1. GaN (R3m): DFT (PBEsol) volume 11.4 Å³/atom [observed: GaN (P63mc): volume 11.52 Å³/atom (diffraction)]
2. Hf<sub>3</sub>Zr<sub>3</sub>As<sub>3</sub>P<sub>2</sub>N (Cm): hybrid DFT (HSE06) volume 17.8 Å³/atom
3. D022 tantalum trialuminide: DFT (r2SCAN) volume 15.6 Å³/atom [observed: volume 15.75 Å³/atom (293 K, diffraction)]
4. calcium tantalum niobium nitride (Ca<sub>4</sub>TaNbN<sub>6</sub>) (C2): DFT (PBEsol) volume 15.1 Å³/atom
5. AgAl5 (P1): MS-B86bl volume 16.7 Å³/atom
6. lithium scandium tin oxide (LiScSn<sub>2</sub>O<sub>6</sub>) (R3), uniaxially strained by -1.2% along [0001]: DFT (PBEsol) volume 11.4 Å³/atom
7. θ-aluminum oxide (C2/m): rigid-ion Morse (force field) volume 8.9 Å³/atom [observed: volume 9.37 Å³/atom (diffraction)]
8. Cs2LiScCl6 (Fm-3m), at 1 GPa: HSE12s volume 26.3 Å³/atom [observed: Cs2LiScCl6 (R-3m) at ambient pressure: volume 27.66 Å³/atom (diffraction)]
9. La<sub>6</sub>As<sub>2</sub>SbBi<sub>2</sub>P (C2/m): DFT (PBEsol) volume 31.1 Å³/atom
10. intermetallic NiPt (R-3m): DFT (r2SCAN) volume 13.3 Å³/atom
11. intermetallic BaSr<sub>2</sub>La (P4/mmm): MS1 volume 53.6 Å³/atom
12. Cs<sub>3</sub>RbAs<sub>4</sub>H<sub>4</sub> (P1), under 1 GPa pressure: DFT (PBEsol) volume 24.7 Å³/atom
13. francium thallium indium bromide (Fr<sub>2</sub>TlInBr<sub>6</sub>) (Fm-3m): DFT (PBEsol) volume 38.1 Å³/atom
14. Hg<sub>4</sub>STe<sub>3</sub> (P3m1): MACE-MPA-0 (machine-learned potential) volume 34.6 Å³/atom
15. Cs<sub>2</sub>Li<sub>3</sub>At<sub>5</sub> (C2/m), ε<sub>biax</sub> = +3.6% in the (100) plane: DFT (r2SCAN) volume 44.4 Å³/atom
16. indium niobium oxide (In<sub>3</sub>NbO<sub>4</sub>) (Imm2): DFT (PBEsol) volume 18.5 Å³/atom
17. ZrPt<sub>2</sub>Se<sub>4</sub>Te<sub>2</sub> (P3m1): r2SCAN+rVV10+SOC volume 24.0 Å³/atom
18. intermetallic Fe<sub>7</sub>Al<sub>2</sub> (P-3m1), ε<sub>biax</sub> = +1.2% in the (0001) plane: MACE-MPA-0 (machine-learned potential) volume 12.3 Å³/atom
19. chalcopyrite ZnSiSb<sub>2</sub>: DFT (PBEsol) volume 27.1 Å³/atom
20. intermetallic Ta<sub>2</sub>RuAl (Immm): WC volume 15.8 Å³/atom
21. BiSbAlS<sub>4</sub>Cl (Cm): HSE06+D3(BJ) volume 20.8 Å³/atom
22. KAu (Fm-3m): DFT (PBEsol) volume 36.1 Å³/atom
23. calcium tin telluride (CaSnTe<sub>2</sub>) (C2/m): r2SCAN-L volume 32.5 Å³/atom
24. ZnGa<sub>2</sub>SiAs<sub>4</sub> (I-42m), ε<sub>biax</sub> = +1% in the (100) plane: OFR2 volume 22.0 Å³/atom
25. chalcopyrite ZnSiP2 (I-42d), -1% uniaxial strain along [110]: AM05 volume 18.7 Å³/atom
26. intermetallic TiPt<sub>3</sub> (I4/mmm): MACE-MPA-0 (machine-learned potential) volume 15.4 Å³/atom [observed: TiPt3 (P-3m1): volume 14.61 Å³/atom (diffraction)]
27. Cd3ZnSe4 (R3m), at 1 GPa: hybrid DFT (HSE06) volume 27.0 Å³/atom
28. scandium indium zinc selenide (ScInZnSe<sub>3</sub>) (Cmcm): MACE-MPA-0 (machine-learned potential) volume 25.4 Å³/atom
29. In<sub>4</sub>NAs<sub>2</sub>Bi (I-4): SevenNet-l3i5 (machine-learned potential) volume 27.6 Å³/atom
30. TiAuAl2 (P4/mmm): HISS+SOC volume 15.5 Å³/atom
31. silver cadmium tin selenide (Ag<sub>2</sub>CdSnSe<sub>4</sub>) (Pm): DFT (PBEsol) volume 27.3 Å³/atom
32. V<sub>3</sub>S<sub>5</sub>Se (P3m1): rVV10 volume 18.3 Å³/atom